DFT results

DFT (PBEsol) gives GeSc2Te4 (space group I-4m2, tetragonal) a lowest Γ-point phonon frequency excluding acoustic modes (imaginary reported as negative) of -30.47 cm-1.

DFT (PBE) predicts that a 2D sheet of ordered Zr0.5Ti0.5Te2 (in-plane strain: -1.2%, biaxial) has a calculated bandgap of 0.0 eV.

PET-OMAD-S (machine-learned potential) gives NaHgSc2Te4 (space group P4/mmm, tetragonal) an enthalpy of formation of -0.8 eV atom⁻¹.

r2SCAN meta-GGA gives LaYCu2Sb4 (space group P4mm, tetragonal) (ε_[100] = +1.2%, uniaxial) a density of states within about 0.2 eV of the Fermi energy of 0.306 states/eV per atom, a strain energy Es of 1.073 meV/atom and a uniaxial stress (tension positive) of 1.135 GPa.

DFT (PBE) predicts that a 2D sheet of hafnium trisulphide (HfS3) has a calculated bandgap of 1.2 eV.

DFT (PBEsol) predicts that PdCuCoSn (space group F-43m) (at 5 GPa) has a density of states within about 0.2 eV of the Fermi energy of 1.180 states/eV per atom, a ⟨vF⟩ of 2.687 10⁵ m/s, a spin polarization near EF of -64.93 % and a maximum spin magnetic moment on a single atom of 1.155 Bohr magnetons.

DFT (PBE) gives AlGa5P6 (space group Cm, monoclinic) (+2% biaxial strain parallel to (100), zero out-of-plane strain) a calculated bandgap of 1.3 eV.

DFT (PBE) gives YNi3Sn2 (space group P-62m, hexagonal) a magnetic moment of 0.0 μB per atom.

r2SCAN meta-GGA gives ZrTiO4 (space group Pmma) (-1.5% biaxial strain in the (001) plane) a strain energy Es of 5.074 meV/atom and a mean in-plane normal stress in the tension-positive convention of -4.195 GPa.

DFT (PBEsol) predicts that ordered Ge0.25Si0.75O2 (space group P3, trigonal) has an atomic volume of 16 Å³/atom.

DFT (PBEsol) predicts that Pt5NiSi3 (space group Amm2, orthorhombic) ((001)-plane biaxial strain: -2%) has a density of states within about 0.2 eV of the Fermi energy of 0.218 states/eV per atom, a strain energy Es of 4.946 meV/atom and a mean in-plane normal stress in the tension-positive convention of -2.779 GPa.

DFT-LDA predicts that gallium monophosphide (GaP) has a modulus of rigidity (Hill average) of 55.55 GPa, a VRH Young's modulus of 138.3 GPa, an elastic tensor component C11 of 142.4 GPa, an elastic tensor component C12 of 64.56 GPa and an elastic tensor component C44 of 70.47 GPa. When GaP (F-43m) is measured, the shear modulus is 55.3 GPa (isotropic average of measured elastic constants), the Young's modulus is 140 GPa, the C11 is 140 GPa, the C12 is 63.98 GPa (single crystal, 300 K) and the C44 is 70.33 GPa (single crystal, 300 K).